AuAsSe (space group P2_1/m, monoclinic) by r2SCAN meta-GGA → formation energy 0.0 eV per atom
MgSiN2 (space group Cm), on the lattice of MgGeN2 by DFT (PBEsol) → G_VRH 90.77 GPa, VRH-averaged elastic modulus E 215.0 GPa, VRH Poisson's ratio 0.184, longitudinal sound speed in the polycrystalline material 9.110 km s⁻¹, aggregate shear-wave velocity V_S 5.668 km s⁻¹ [experiment: unstrained MgSiN2 (Pna21): shear modulus 113 GPa (powder), Young's modulus 281 GPa (powder), Poisson's ratio 0.237 (ceramic), longitudinal speed of sound 10.33 km/s (polycrystal), transverse speed of sound 5.99 km/s (polycrystal)]
MgTiCdGa (space group Pmmm, orthorhombic), (010) biaxial strain, ε_∥ = -1.5%, ε_⊥ = 0 by vdW-DF2 → reflectance R at λ = 589 nm 51.26 %, n(589 nm) 3.833, extinction coefficient at 589 nm 2.846, n(193 nm) 0.417, extinction coefficient at 193 nm 2.190
CuZrP2 (space group P4/nmm, tetragonal), at 3 GPa by MN12-SX → density of states N(E) averaged over approximately E_F ± 0.2 eV 0.261 states/eV per atom
Nb8Ru3Cu5 (space group P4mm, tetragonal) by DFT (PBEsol) → lowest zone-centre optic mode frequency (negative when imaginary) 57.30 cm-1
InGa2Al3As6 (space group P3m1, trigonal), uniaxially strained by -0.8% along [11-20] by AK13 → theoretical band gap 1.4 eV
SrNa2SiTe4 (space group I222, orthorhombic) by HSE06 hybrid DFT → theoretical smallest valence-to-conduction band gap at the same k-point 1.869 eV, hole conductivity effective mass (directional harmonic mean) 0.681 m_e
Ru3ZnSi2 (space group P4/mmm, tetragonal) by PET-OMat-S (machine-learned potential) → B_0 210 GPa
Ti4Mn3Pd (space group P4/mmm, tetragonal), uniaxially strained by -1.6% along [110] by DFT (PBEsol) → net magnetization 0.0 μ_B/atom
VSi4C5 (space group R3m, rhombohedral) by MACE-MPA-0 (machine-learned potential) → lowest zone-centre optic mode frequency (negative when imaginary) 111.1 cm-1
Pt2Ni3In4 (space group P3m1, trigonal) by DFT (PBEsol) → lowest zone-centre optic mode frequency (negative when imaginary) 59.89 cm-1
Mn2FePd9 (space group P-3m1, trigonal) by r2SCAN meta-GGA → formation energy -0.3 eV per atom
Ga3AlN3As (space group Pm, monoclinic), in the Ga3AlN3P lattice by DFT (PBEsol) → theoretical band gap 0.0 eV
ZrPt2Se6 (space group C2/m, monoclinic), +1.2% (001) biaxial strain by rev-vdW-DF2 → E_strain 1.417 meV per atom, average of the two in-plane principal stresses (tension taken as positive) 0.856 GPa
YPt2Ge2 (space group P4/nmm, tetragonal), at 12 GPa by HSE06 hybrid DFT → density of states N(E) averaged over approximately E_F ± 0.2 eV 0.293 states/eV per atom
NaAuH2S2 (space group Pm, monoclinic), in the NaAgH2S2 lattice by r2SCAN meta-GGA → hole conductivity effective mass (directional harmonic mean) 1.298 m_e
Pb4GaTaO8 (space group Cmmm, orthorhombic) by MACE-MPA-0 (machine-learned potential) → lowest zone-centre optic mode frequency (negative when imaginary) -110.8 cm-1
ZrTa3CrN5 (space group R3m, rhombohedral) by DFT (PBEsol) (remark: doubtful: two programs disagree under PBEsol) → density of states N(E) averaged over approximately E_F ± 0.2 eV 0.413 states/eV per atom, largest on-site spin moment 1.963 μ_B
zinc monoxide, +2.25% shear, axes [11-20] and [1-100] by r2SCAN meta-GGA → hole conductivity effective mass (directional harmonic mean) 0.602 m_e, E_strain 0.764 meV per atom, shear stress 0.888 GPa [experiment: unstrained ZnO (P63mc): hole mass 0.59 m_e (overall value)]
Cu9ZnGa2 (space group P4/mmm, tetragonal) by PET-OMat-S (machine-learned potential) (remark: without LO-TO splitting) → ω_max(Γ) 218 cm-1
cubic barium zirconium oxide (space group Pm-3m, cubic), -3% (110) biaxial strain by vdW-DF-C09 → cell volume per atom 14 Å³ per atom [experiment: unstrained BaZrO3 (Pm-3m): volume 14.73 Å³/atom (diffraction)]
chalcopyrite magnesium silicon diphosphide by DD-PBE0 → threshold energy for strong absorption (10 per micrometer) 3.366 eV, reflectance R at λ = 589 nm 25.51 %, n(589 nm) 3.041, extinction coefficient at 589 nm 0.000, n(193 nm) 1.918, extinction coefficient at 193 nm 2.657
Ba3Nb2SnO9 (space group P-3m1, trigonal), +2% (10-10) biaxial strain by vdW-DF3-opt1 → density of states N(E) averaged over approximately E_F ± 0.4 eV 0.299 states/eV per atom
ordered RbMg0.5Cd0.5F3 (space group Fm-3m, cubic) by HLE16 → electron effective mass 0.82 m_e